Computed values

HSE06@PBE gives ordered Mg₀.₅Cd₀.₅Te in P-4m2, No. 115 a theoretical minimum direct energy gap of 2.279 eV. B3LYP gives alpha-GeTe in R3m (at 4.5 GPa) (remark: doubtful: the step to a band edge, which was taken from another method's bands, may not hold here) a theoretical minimum direct energy gap of 0.771 eV. GGA-PBEsol gives TaInN2 in P3m1 a theoretical minimum direct energy gap of 0.381 eV. GLLB-SC predicts that wurtzite ZnTe in P63mc (+2.4% uniaxial strain along [0001]) has a theoretical minimum direct energy gap of 1.944 eV. In experiments on ZnTe (P63mc), the band gap is 2.3 eV (nanostructure, micro-photoluminescence of single nanowires at room temperature). LDA gives Sc2GaAlN4 in R3m (on the lattice of Sc2InAlN4) a theoretical minimum direct energy gap of 1.367 eV. LDA predicts that CaMg2As2 in P-3m1 (at 3 GPa) has a theoretical minimum direct energy gap of 1.889 eV. GGA-PBEsol predicts that Ba₂ZnMoO₆ in Fm-3m, No. 225 has a theoretical minimum direct energy gap of 2.393 eV. GW (G0W0@LDA) gives rock-salt sodium iodide a theoretical minimum direct energy gap of 5.641 eV. Experimentally, it has a band gap of 5.9 eV (at an uncertain temperature). GGA-PBEsol predicts that ScAl2N3 in P3m1 (on the lattice of GaAl2N3) has a theoretical minimum direct energy gap of 3.015 eV. GGA-PBEsol gives AlBP₂ in R3m, No. 160 (-1.5% (11-20) biaxial strain, out-of-plane dimension fixed) a theoretical minimum direct energy gap of 1.422 eV. HSE06@PBE predicts that Li2CN2 in I4/mmm (+5.4% shear strain between [100] and [001]) has a theoretical minimum direct energy gap of 4.868 eV. PBE0@PBE gives zinc-blende ZnS in F-43m (+1.6% biaxial strain in the (001) plane) a theoretical minimum direct energy gap of 4.024 eV. Experimentally, unstrained ZnS (zincblende, F-43m) has a band gap of 3.85 eV (19 K, measured value quoted from literature). HSE06@PBE gives KYS₂ in R-3m, No. 166 (at 4 GPa) a theoretical minimum direct energy gap of 3.925 eV. PBE0@PBE gives Al3AsSb2 in I-4m2 a theoretical minimum direct energy gap of 2.178 eV. HSE06@PBE predicts that MgGeN2 in R-3m has a theoretical minimum direct energy gap of 4.109 eV. Experiment gives MgGeN2 (Pna21) a band gap of 4.28 eV (film, optical transmittance). GGA-PBEsol gives AlBAs₂ in R3m, No. 160 (at 5 GPa) (remark: doubtful: the gap is so narrow that the bands may be crossed or inverted) a theoretical minimum direct energy gap of 0.714 eV.